- BiNaSr (P-62m, #189): WC (remark: doubtful: the gap is so narrow that the bands may be inverted) electron band mass 0.04 m₀
- FeLa2O6Pd (R-3, #148), neutral Fe on the La site, 30-atom supercell, referenced to the pure elements: r2SCAN (remark: not the ground state) ΔE_f 6.91 eV
- AgCl5K4 (I4, #79), (100) facet, 4.8 Å thick layer: r²SCAN+D4 electron affinity (EA) 1.81 eV
- Ga3Ge2NiSc3 (P-62m, #189): LDA electronic density of states near the Fermi level (within about 0.2 eV) 0.524 states/eV per atom
- PtS3TeZr (P3m1, #156), neutral S on the Te site, 24-atom simulation cell: HISS calculated maximum gap around the Fermi energy 0.975 eV, calculated E_gap (HOMO-LUMO) 0.975 eV
- AlF6LiRb2 (P-3m1, #164), (11-20) facet, 5.9 Å thick layer: HSE06 calculated bandgap 7.44 eV
- Mo4TaW4 (I4/mmm, #139), (100) facet, 4.7 Å thick layer: HSE12s calculated bandgap 0.00 eV
- AgF6GeTl (P312, #149): PBEsol modulus of rigidity (Hill average) 5.85 GPa, Young's modulus (Voigt–Reuss–Hill average) 16.32 GPa, C11 50.37 GPa, C12 43.01 GPa
- As2CaHgSr (Cmc21, #36): MACE-MPA-0 (machine-learned potential) formation energy per atom -0.88 eV atom⁻¹
- Br3I5Li2Y2 (Cm, #8): LDA (remark: doubtful) harmonic mean of the directional hole effective masses 1.045 m₀
- AuFe4Ti (F-43m, #216), Sc incorporated on the Ti sublattice, 1 of 4 replaced: r2SCAN (remark: doubtful) cell parameter a 6.879 Å, doped-site bond distance d_avg, averaged over the 16 nearest neighbours 2.898 Å, volumetric strain based on volume per atom 1.093 %
- InGa2P2Sb (Cm): PBEsol+D3 (remark: doubtful: it includes the strain energy of another functional's geometry) formation energy per atom -0.23 eV atom⁻¹
- AsPt5Tl (P4/mmm, #123), neutral Pt on the As site, 28-atom simulation cell: r2SCAN average displacement of first-nearest-neighbor atoms away from the defect site 0.088 Å, maximum host-atom displacement 0.099 Å
- Bi4HfNi4Zr2 (Fmm2, #42), neutral Bi vacancy (8-fold site), 33-atom supercell, referenced to the pure elements: HSE06 (remark: doubtful: it includes the strain energy of another functional's geometry) ΔE_f 4.80 eV
- Ca2O7Ta2 (Fd-3m, #227), Bi incorporated on the Ta sublattice, 1 of 8 replaced: r2SCAN cell parameter a 10.47 Å, doped-site bond distance d_avg, averaged over the 6 nearest neighbours 2.077 Å, volumetric strain based on volume per atom 1.131 %
- AsISr2 (R-3m, #166), (11-20) facet, 13.7 Å thick layer: EV93 electron affinity (EA) 2.03 eV
- NiPPt5 (P4/mmm, #123): r2SCAN (remark: not the ground state; doubtful) electronic density of states near the Fermi level (within about 0.4 eV) 1.079 states/eV per atom
- SSb2Se2 (R3m, #160), two-dimensional crystal, 1 monolayer: HSE03 calculated lowest direct band-gap energy E_dir 1.300 eV [experiment: SSb2Se2 (alloy, Pnma): band gap = 1.25 eV (nanostructure, optical absorption)]
- Ca3La2 (R-3m, #166), neutral H at an interstitial site, 35-atom simulation cell: PBEsol electronic density of states near the Fermi level (within about 0.4 eV) 1.344 states/eV per atom
- Sb6Se2Te7 (Cm), sheet, 2 layers: LDA (remark: doubtful) ionization energy 4.79 eV
- AlTaTiW (F-43m, #216), (110) facet, 9.0 Å thick layer: r²SCAN+SOC work function φ 4.66 eV
- Hf3P (Cmcm, #63): HSE06 (remark: doubtful: it includes the strain energy of another functional's geometry) formation energy per atom -0.86 eV atom⁻¹
- NiO3Pt (R-3, #148), (11-20) facet, 5.1 Å thick layer: HISS (remark: not the ground state) magnetic moment 0.40 Bohr magnetons per atom
- Ag2Sn (C2/m), Si substituting for Sn, 1 in 12: LDA electronic density of states near the Fermi level (within about 0.4 eV) 0.328 states/eV per atom
- Ac2AsLi6P3 (Cm, #8): PET-OMat-S (machine-learned potential) mean atomic volume 19.4 Å^3/atom
- Mg7Sn (I4/mmm), Bi substituting for Sn, 1 in 9: PBEsol electronic density of states near the Fermi level (within about 0.4 eV) 0.394 states/eV per atom
- Cu4LaPt (F-43m, #216), neutral Pt vacancy, 24-atom simulation cell: HSE06 electronic density of states near the Fermi level (within about 0.4 eV) 0.390 states/eV per atom
- Ag2K3RbSb2 (Pm, #6), neutral K vacancy (site 3 of 3), 32-atom simulation cell: vdW-DF (remark: doubtful: the moment doesn't fit the electron count, so bands are partly filled on this k-mesh) net μ_spin per cell 0.746 Bohr magnetons, maximum local spin moment 0.246 Bohr magnetons
- Mo2AlN (P63/mmc), P substituting for N, 25% P: WC electronic density of states near the Fermi level (within about 0.4 eV) 0.658 states/eV per atom
- Al2CoFe (P4/mmm, #123), Ge incorporated on the Al sublattice, 1 of 16 replaced: PBEsol cell parameter a 2.830 Å, unit-cell edge length c 5.667 Å, doped-site bond distance d_avg, averaged over the 8 nearest neighbours 2.422 Å, volumetric strain based on volume per atom -0.130 %
- AsCuZr4 (P4/mcc, #124), Au incorporated on the Cu sublattice, 1 of 4 replaced: r²SCAN+SOC electronic density of states near the Fermi level (within about 0.4 eV) 0.800 states/eV per atom
- Mo3Ti5 (P4/mmm, #123), (110) facet, 9.0 Å thick layer: LDA (remark: doubtful: it includes the strain energy of another functional's geometry) surface energy 2.35 J/m2